Simulation summary

Task: estimate the r2SCAN result for M'-type lutetium tantalate (+2.4% biaxial strain in (100), no Poisson relaxation).
Answer: lowest optical-branch frequency at the BZ center (negative for an imaginary mode) 66.83 cm-1, mean electronic dielectric constant ε_∞ 4.345 and polarization-averaged long-wavelength refractive index 2.085
Measurements on unstrained LuTaO4 (M'-type fergusonite, P2/a, P2/c) find an electronic permittivity of 4.18 (ceramic, 300 K, infrared reflectivity fit).

Task: estimate the PET-OMat-S (machine-learned potential) result for TiNiAs (space group P6₃/mmc) (same cell size and shape as HfNiAs).
Answer: lowest optical-branch frequency at the BZ center (negative for an imaginary mode) 25.94 cm-1